Computed values

K₃OBr (Pm3̄m, No. 221) by HSE06 => computed least direct gap 2.15 eV
NbHfYO₆ (Pc, No. 7) by r²SCAN => computed least direct gap 3.90 eV
Zn₂PI (I4̄2d, No. 122) by HSEsol => computed least direct gap 2.77 eV, computed band gap with spin-orbit coupling 2.61 eV, density 4.76 g/cm³, energy above competing phases -4 meV/atom
YCuS2 (P21/c) by HSE06 => computed least direct gap 2.26 eV
Zr₃Ca₇Sb₂O₁₈ (P2₁/c, No. 14) by HSE06 => computed least direct gap 5.64 eV
TlInS2-II (R-3m) by r²SCANh => computed least direct gap 2.12 eV, density 6.60 g/cm³, energy above competing phases -15 meV/atom; vs experiment: TlInS2 (layered, C2/c): smallest direct gap 2.58 eV (10 K, absorption and reflection spectroscopy)
Ga₂Be₂Te₄Se (C2, No. 5) by HSE06 => computed least direct gap 2.25 eV
GePH2 (I41) by HSE06 => computed least direct gap 3.91 eV